## ordered Ga<sub>0.5</sub>Al<sub>0.5</sub>Bi [P3m1]
r²SCAN results
lowest zone-centre optic mode frequency (negative when imaginary): 30.45 1/cm

## NiIr<sub>3</sub> [Pm-3m]
MACE-MPA-0 (machine-learned potential) results
arithmetic mean of the Voigt and Reuss shear moduli: 165.2 GPa
Young's modulus E in the Hill approximation: 426.7 GPa
maximum zone-centre phonon frequency ω<sub>max</sub> of the modelled cell: 189.3 1/cm
mixing enthalpy (reference states: Ir and Ni, both in space group Fm-3m): 74.67 meV/atom
polycrystalline Poisson's ratio ν (Hill average): 0.292
longitudinal wave velocity of the polycrystalline aggregate: 5.420 km s⁻¹

## Ga<sub>2</sub>Al<sub>2</sub>NP<sub>3</sub> [C2], substitutional Ge on the N site (GeN), substituted fraction x = 1/4
r²SCAN results
remark: doubtful
net spin magnetization integrated over the cell: 0.333 Bohr magnetons
largest atomic spin magnetic moment: 0.088 Bohr magnetons

## CoNiSi2 [Pmc21], (010) surface, 11.6 Å film
LDA results
WF: 4.22 eV

## GeS, free-standing 2D crystal
PBE+D3 results
conduction band minimum below the vacuum level: 3.32 eV

## ordered Sn<sub>0.2</sub>Si<sub>0.3</sub>Ge<sub>0.5</sub> [Cm], neutral Ge vacancy (VGe) (site 5 of 5), 30-atom supercell, referenced to the pure elements
r²SCAN results
remark: doubtful: it includes the strain energy of another functional's geometry
defect formation enthalpy ΔH<sub>f</sub>: 1.68 eV

## CoNi [R-3m], (11-20) facet, 4.9 Å thick
GGA-PBEsol results
WF: 4.56 eV

## CdZn<sub>5</sub>Se<sub>5</sub>Te [Cm]
LDA results
formation energy: -0.60 eV per atom

## Co<sub>2</sub>Ag [P-3m1]
GGA-PBE results
a: 2.661 Å
lattice parameter c: 6.528 Å

## MgCd<sub>4</sub>STe<sub>4</sub> [Cm], neutral Te vacancy (VTe) (site 2 of 4), supercell of 30 atoms
SCAN results
calculated maximum bandgap in the neighbourhood of the Fermi energy: 1.545 eV
calculated gap between the highest occupied and lowest unoccupied levels: 1.545 eV

## nickeline (NiAs) [P6<sub>3</sub>/mmc]
revPBE+SOC results
electronic density of states near the Fermi level (within about 0.4 eV): 0.606 states/eV per atom

## Ti<sub>3</sub>NbCN<sub>3</sub> [Cm]
r²SCAN results
electronic density of states near the Fermi level (within about 0.2 eV): 0.367 states/eV per atom

## rock-salt SrO [Fm-3m], (110) surface, 7.2 Å film
r²SCAN results
remark: doubtful: it includes the strain energy of another functional's geometry
surface energy γ: 1.27 J/m2

## MnP-type MoAs [Pnma], (0 0 1) facet, 12.8 Å thick
GGA-PBE results
WF: 4.63 eV

## Na<sub>2</sub>MnCl<sub>4</sub> [Pbam], (0 1 0) facet, 12.0 Å thick
GGA-PBE results
largest atomic spin magnetic moment: 4.323 Bohr magnetons

## CrB<sub>4</sub> [Immm], (1 1 0) facet, 7.3 Å thick
GGA-PBEsol results
remark: doubtful
surface energy γ: 2.68 J/m2

## CdHgSSe [R3m], substitutional Bi on the Cd site (BiCd), substituted fraction x = 1/7
GGA-PBEsol results
a: 4.279 Å
lattice parameter c: 20.89 Å
mean dopant-site bond length (CN = 4): 2.791 Å
relative variation of the volume per atom: 2.753 %

## Bi₂SSb₂SeTe₄, Pb-on-Sb substitution (site 2 of 2) in a sheet, 1/4 substitution
GGA-PBE results
remark: doubtful
substitution energy E<sub>sub</sub>: 0.09 eV

## HfTaSe<sub>4</sub> [P2/m]
PBE+D3(BJ) results
electronic density of states near the Fermi level (within about 0.2 eV): 0.345 states/eV per atom

## W<sub>6</sub>Mo [C2/m], (1 1 0) facet, 13.0 Å thick
r2SCAN+SOC results
calculated band-gap energy: 0.00 eV

## SnMoS4 [P-6m2]
r2SCAN+D3(BJ) results
formation energy: -0.55 eV per atom

## InSe [R3m], free-standing 2D crystal, 3 monolayers
PBE+D3(BJ) results
conduction band minimum below the vacuum level: 4.65 eV
experimental value: InSe (layered, R3m): electron affinity 4.45 eV (few layers)

## gamma-GaSe, neutral Ga vacancy (VGa) (site 2 of 2), 28-atom supercell, Se-rich conditions
PBE+D3(BJ) results
defect formation enthalpy ΔH<sub>f</sub>: 1.83 eV

## GeSi<sub>2</sub> [P3m1]
LDA results
a: 3.855 Å
lattice parameter c: 19.11 Å

## NbMoSe4 [Cm]
r2SCAN+D3(BJ) results
cell volume per atom: 21.0 A^3/atom

## HfTiSbP [P6<sub>3</sub>mc], substitutional Cl on the P site (ClP), substituted fraction x = 1/8
GGA-PBE results
a: 3.743 Å
lattice parameter c: 12.86 Å
mean dopant-site bond length (CN = 6): 2.622 Å
relative variation of the volume per atom: 0.330 %

## CuAl2-type CrSb<sub>2</sub>, (1 0 1) facet, 6.5 Å thick
LDA results
electronic density of states near the Fermi level (within about 0.2 eV): 0.861 states/eV per atom
spin polarization around the Fermi energy: 20.04 %
largest atomic spin magnetic moment: 2.800 Bohr magnetons

## Al4P3As [Amm2], neutral P vacancy (site 1 of 2), 32-atom cell
HSE results
calculated maximum bandgap in the neighbourhood of the Fermi energy: 1.126 eV
calculated gap between the highest occupied and lowest unoccupied levels: 0.000 eV

## Sr<sub>2</sub>ZnN<sub>2</sub> [I4/mmm], substitutional Al on the Zn site (AlZn), substituted fraction x = 1/5
revPBE+D3(BJ) results
net spin magnetization integrated over the cell: 0.925 Bohr magnetons
largest atomic spin magnetic moment: 0.055 Bohr magnetons

## ordered Na<sub>0.5</sub>Li<sub>0.5</sub>Cl [P4/mmm], (1 1 0) facet, 13.4 Å thick
HSE results
E<sub>vac</sub> − E<sub>VBM</sub>: 7.68 eV

## wurtzite CuI [P63mc], (10-10) surface, 11.1 Å film
GGA-PBE results
conduction band minimum below the vacuum level: 3.26 eV
experimental value: CuI (F-43m): electron affinity 3 eV

## fluorite-type CoSi<sub>2</sub> [Fm-3m], substitutional Ag on the Co site (AgCo), substituted fraction x = 1/8
MS2 results
electronic density of states near the Fermi level (within about 0.4 eV): 0.285 states/eV per atom